crystal; space group; case; experiment; method; remark; theoretical E_gap [eV]
CdZn3O4; R-3m; -; CdZn3O4 (alloy, P63mc): band gap = 2.46 eV (film, near-band-edge luminescence); HSE06; -; 2.0
Ca2GeO4; Ama2; -; -; PBE0; -; 6.0
In2Ga2AsSb3; Pmm2; -; -; PBEsol; -; 0.0
SnZr2Se3S3; P1; -; -; rVV10; -; 0.0
Cs4BiAsSb4; Fmm2; -; -; HSE06; -; 0.7
Cs2YbCl4; I4/mmm; -; -; r²SCAN50; -; 6.9
Hf2VS3Se3; P3m1; -; -; r²SCAN+rVV10; -; 0.0
LaPdZn2; R3m; -; -; HSE06; -; 0.0
CdV2O6; Amm2; in the ZnV2O6 lattice; -; r²SCAN+D3(BJ)-ATM; -; 2.0
KNaCdSe2; I-4m2; in the KNaCdTe2 lattice; -; HSE06; -; 1.8
Rh2PtCu3; Amm2; sheared by +2.25% between the [100] and [010] axes; -; SOGGA11; -; 0.0
HfNi4Ga; Cmmm; -; -; LDA; -; 0.0
Cd3PbSTe3; P3m1; in the Cd3HgSTe3 lattice; -; HSE06; -; 1.4
BaLaZn2Sb2; P-3m1; -; -; r²SCAN; -; 0.0
InAu2Sb; R-3m; -; -; mBEEF; -; 0.0
SnTl2Se2O8; R-3m; -; -; TM; -; 2.7
Ge3Si5; P-43m; -; -; PBEsol; -; 0.4
Mg4Sc4ZnCu; Cmmm; -; -; optB86b-vdW; -; 0.0
TiTaIr2; Pm; in the ZrTaIr2 lattice; -; HSE06; -; 0.0
BaMgSn2Te4; P2/m; -; -; HSE06; -; 0.4
NbCoNiSi2; F222; -; -; vdW-DF-C09; -; 0.0
Cd2PbS2Se; P1; -; -; HLE16; -; 1.9
LaYLuF3Br6; Cm; -; -; DD-r²SCANH; -; 6.4
B19 WIr; -; (010)-plane biaxial strain: -2.25%, cell clamped out of plane; -; HSE06; -; 0.0
VAu3; Pm-3m; -; -; PBEsol; -; 0.0
Hf4Au4In3Ga; P-43m; -; -; mBJ; -; 0.5
CdO; R3m; -; CdO (Fm-3m): optical gap = 2.3 eV (direct); PBEsol; -; 0.0
LaIrAs; I41md; (100) biaxial strain, ε = +1%; unstrained LaIrAs (I41md): band gap = 0 eV (a metal, no gap); PBEsol; -; 0.0
KMgCuSe2; P2/c; at a pressure of 4 GPa; -; DSH; -; 4.0
Pb3Sn2S5; Immm; -; -; r²SCAN; doubtful: the gap is so narrow that the bands may be crossed or inverted; 0.1
LuCoH6; R-3m; in the LaCoH6 lattice; -; GAM; -; 1.5
HfPd2O6; P-31m; -; -; r²SCAN; -; 1.4